Simulation summary

Crystal  Symmetry  Case  Method  Remark  Result  expt.
copper germanium selenide (Cu₂GeSe₃)  Cc  -  WC  doubtful: the gap is so narrow that the bands may be crossed or inverted  calculated smallest valence-to-conduction band gap at the same k-point 0.103 eV  band gap 0.81 eV (300 K, optical absorption edge)
SnAlMg₂  I4/mmm  -  PET-MAD-S 1.6 (machine-learned potential)  -  lowest zone-centre optic mode frequency (negative when imaginary) 132.9 cm⁻¹  -
WSeTe  Cm  -  r2SCAN+rVV10  -  atomic volume 23.2 Å³/atom  -
CdAg₂GeTe₄  I-42m  -  DFT-LDA  without LO-TO splitting  top zone-centre optical mode 226 cm⁻¹  -
CdZnCsBO₃Cl₂  R3  -  r2SCAN+D3(BJ)  -  hole effective mass (harmonic mean over directions) 2.434 m0; highest zone-center phonon frequency of the computed cell 1253 cm⁻¹; mixing enthalpy with respect to R32 CsZn₂BO₃Cl₂ and R32 CsCd₂BO₃Cl₂ -1.892 meV atom⁻¹  -
Fe₂LaGe₂  I4/mmm  +1.6% strain along [100], no Poisson relaxation  DFT (r2SCAN)  without LO-TO splitting  top zone-centre optical mode 312 cm⁻¹  -
Al₂InP₂As  Cm  -  DFT (r2SCAN)  -  mass density 3.703 g/cm3; mean distance to the closest neighbouring atom 2.408 Å; lattice parameter a 13.28 Å; b-axis lattice constant 4.013 Å; lattice constant c 5.684 Å; interaxial angle β in the conventional cell 115.2 deg  -
ZnBeSeTe  Pmm2  ε_[001] = +1.5%, uniaxial  GLLB-SC  -  calculated electronic band gap 2.22 eV  -
1T-tin diselenide  -  -  DFT-LDA  -  strong-absorption edge at α = 10 × 10⁴ cm⁻¹ 1.361 eV; reflectivity R(λ = 589 nm) 38.38 %; real part of the complex refractive index at 589 nm 3.835; k (589 nm) 1.233; real part of the complex refractive index at 193 nm 1.184; k (193 nm) 2.435  refractive index 2.88 (at 589 nm, least principal value)
Lu₄Ba₃O₉  R32  shear strain of +1.8% between the [11-20] and [1-100] directions  DFT (r2SCAN)  without LO-TO splitting  top zone-centre optical mode 690 cm⁻¹  -
Ir₄CaSrGe₄  Cmmm  -  DFT (PBEsol)  -  lattice parameter a 5.876 Å; b-axis lattice constant 10.49 Å; lattice constant c 5.877 Å; mass density 10.88 g/cm3; mean distance to the closest neighbouring atom 2.604 Å  -
AlGaCa₂  Cmcm  -  hybrid DFT (HSE06)  -  calculated electronic band gap 0.00 eV  -